DFT results

Compound	Space group	System	Theory	Calculated smallest valence-to-conduction band gap at the same k-point [eV]	experiment
ZnInGaGeN$_4$	Pm	-	HISS+SOC	2.129	-
GaAl3N4	C2/m	at 12 GPa	GGA-PBEsol	3.775	GaAl3N4 (alloy, P63mc): band gap 5.2 eV (film, doped, 295 K, photoluminescence)
Ga$_2$Te$_5$	I4/m	-	MVS	1.898	Ga2Te5 (I4/m): smallest direct gap 1.36 eV (film, optical absorption corrected for scattering)
La3CuSnSe7	P63	-1.5% [11-20] uniaxial strain	r²SCAN	1.562	-
C40 CrSi$_2$	-	-3.6% uniaxial deformation along [0001], cell otherwise fixed	HSE	1.427	unstrained CrSi2 (P6222): smallest direct gap 0.67 eV (optical absorption)
Sr$_3$Al$_2$As$_4$	C2/c	(100) in-plane biaxial strain of +1.5%	HSE	1.869	-
YScIn$_2$N$_4$	C2/m	-	HSE	3.136	-
YNbO4	P2/c	at 2.5 GPa	CAM-B3LYP	8.586	YNbO4 (monoclinic fergusonite, C2/c) at ambient pressure: band gap 4.55 eV (powder, UV-vis diffuse reflectance)
ScAlTa$_2$O$_8$	Imm2	-	r²SCAN	3.274	-
Sr$_4$ZrPb$_3$O$_{12}$	P$\bar{1}$	(010) in-plane biaxial strain of +1.6%	r2SCAN+SOC	1.556	-
Sc$_2$S$_2$Se	Immm	-	HSEsol	2.526	-
Cs3Bi2Br9	P-3m1	-	rev-vdW-DF2	2.393	optical gap 2.58 eV (layered vacancy-ordered triple perovskite, powder, 300 K, diffuse reflectance)